Simulation summary

2H-WTe2 by rVV10 -> computed widest gap near the Fermi level 0.797 eV, computed gap between filled and empty levels 0.797 eV; vs measured: WTe2 (1T' monolayer, Pmn21): band gap 0.06 eV (monolayer, film, doped, ARPES)
scheelite-type YVO4 (I41/a), point defect La_V, 1 out of 4 by r²SCAN -> computed widest gap near the Fermi level 1.602 eV, computed gap between filled and empty levels 0.950 eV; vs measured: undoped YVO4 (I41/amd): band gap 3.5 eV
Cu2HgSnSeTe3 (Cm), As substituting for Se, 1 in 4 by DFT-LDA -> density of states within about 0.4 eV of the Fermi level 0.274 states/eV per atom
RhPtAl2 (P4/mmm) by HSE -> computed band gap 0.00 eV
Ca4Pt3 (10-11) surface (R-3m), 12.4 Å slab by HSE (remark: doubtful: it includes the strain energy of another functional's geometry) -> surface energy 0.83 J/m2
Fe4Pt5Ni4 (101) surface (I4/m), 3.4 Å slab by r²SCAN -> net magnetic moment 1.53 μB/atom
hexagonal InGaO3 (P63/mmc), point defect Hg_In, 1 out of 8 by SevenNet-l3i5 (machine-learned potential) -> substitution energy 4.11 eV
CuSnSb (F-43m) by PET-MAD-S 1.6 (machine-learned potential) -> elastic constant C11 112.8 GPa, elastic constant C12 45.03 GPa, elastic constant C44 -9.92 GPa
Ti4CuGaN2 (P-6m2), neutral Ga-on-N antisite, 32-atom cell by DFT-LDA -> density of states within about 0.4 eV of the Fermi level 0.620 states/eV per atom
Fe2Ge3 (P-4c2), point defect V_Fe⁰ (site 3 of 3), calculated in a cell of 40 atoms by HSE -> computed widest gap near the Fermi level 0.359 eV, computed gap between filled and empty levels 0.359 eV
Ca2RuIrSn4 (Amm2), point defect Hf_Ca (next to 3 Ir and 10 Sn), 1 out of 8 by DFT-LDA (remark: doubtful: it includes the strain energy of another functional's geometry) -> substitution energy 1.11 eV
ordered In0.6Al0.4As (C2/m), point defect In_Al⁰, calculated in a cell of 30 atoms by HSE -> density of states within about 0.4 eV of the Fermi level 0.396 states/eV per atom
Nb4MoSi3 (C2/c), point defect W_Mo, 1 out of 4 by N12 -> density of states within about 0.4 eV of the Fermi level 0.599 states/eV per atom
AgSbS2 (001) surface (P2/c), 16.2 Å slab by SCAN -> ionization energy 5.10 eV
LuAgSn (P31m) by GGA-PBEsol -> density of states within about 0.4 eV of the Fermi level 0.193 states/eV per atom
Mo2RhCo5 (Amm2), Ta substituting for Mo (site 1 of 2), 1 in 8 by r²SCAN -> net spin moment of the cell 14.85 μB, largest spin moment on one atom 1.072 μB
Au3GaSn (P21/m) by DFT-LDA (remark: doubtful: it includes the strain energy of another functional's geometry) -> formation energy -0.12 eV/atom
TaSn2SSe5 (P3m1), point defect S_Se⁰ (site 2 of 5), calculated in a cell of 36 atoms by HSE06+D3(BJ) -> density of states within about 0.4 eV of the Fermi level 0.197 states/eV per atom
NbRu6Al5 (001) surface (Immm), 6.4 Å slab by SG4 -> density of states within about 0.2 eV of the Fermi level 0.853 states/eV per atom
Al2BAs3 (Imm2), point defect V_B⁰, 30-atom host supercell, chemical potentials taken from the elemental phases by MS1 (remark: doubtful: it includes the strain energy of another functional's geometry) -> formation energy 2.15 eV
Ba4GaTaO8 (Cmmm) by MACE-MPA-0 (machine-learned potential) -> bulk modulus 94 GPa
RuNi7 (Fm-3m), point defect Pd_Ru, 1 out of 4 by r²SCAN -> lattice constant a 7.084 Å, mean distance from the doped site to its 12 nearest neighbours 2.525 Å, change in volume per atom -0.004 %
La2PTe (Pmmn) by GGA-PBEsol -> formation energy -1.64 eV/atom
In2GaBAs4 (Pmm2), neutral As-on-In antisite, 32-atom cell by r²SCAN -> mean outward shift of the defect site's first shell of neighbours -0.016 Å, largest shift of a host atom 0.092 Å
CaGeTe2 (R-3m), Sb substituting for Te, 1 in 14 by GGA-PBEsol -> substitution energy 1.50 eV
FeIr6Pt (P4/mmm), point defect V_Ir⁰ (next to 8 Ir and 4 Pt), calculated in a cell of 32 atoms by optB86b-vdW -> density of states within about 0.4 eV of the Fermi level 1.187 states/eV per atom, spin polarisation near the Fermi level 9.96 %, net spin moment of the cell 9.298 μB, largest spin moment on one atom 2.416 μB
TiCu5 (F-43m) by HSE -> density of states within about 0.4 eV of the Fermi level 0.431 states/eV per atom, shear modulus (Hill average) 61.36 GPa, Young's modulus (Hill average) 160.0 GPa, elastic constant C11 205.4 GPa, elastic constant C12 101.5 GPa, elastic constant C44 68.58 GPa
NaAsS2 (C2/c), (001) surface, 13.7 Å film by r²SCAN -> ionization energy 5.22 eV
FeAl5 (001) surface (Pmma), 13.9 Å slab by OFR2 -> density of states within about 0.2 eV of the Fermi level 0.511 states/eV per atom
monoclinic LaTaO4 (P21/c), point defect Eu_La, 1 out of 4 by GGA-PBEsol -> lattice constant a 7.616 Å, lattice constant b 5.484 Å, lattice constant c 7.745 Å, mean distance from the doped site to its 8 nearest neighbours 2.464 Å, change in volume per atom -1.309 %
V2Mo2Al3 (R-3m) by GGA-PBEsol -> volume 14.2 Å³/atom
VRu3 (0001) surface (P63/mmc), 8.4 Å slab by HISS (remark: doubtful: it includes the strain energy of another functional's geometry) -> surface energy 2.31 J/m2